chalcopyrite silver aluminium diselenide (I-42d, #122), under uniaxial strain of +1% in the [100] direction | DD-RSH-CAM | calculated smallest valence-to-conduction band gap at the same k-point: 2.814 eV; vs lab value: unstrained AgAlSe2 (I-42d): band gap 2.55 eV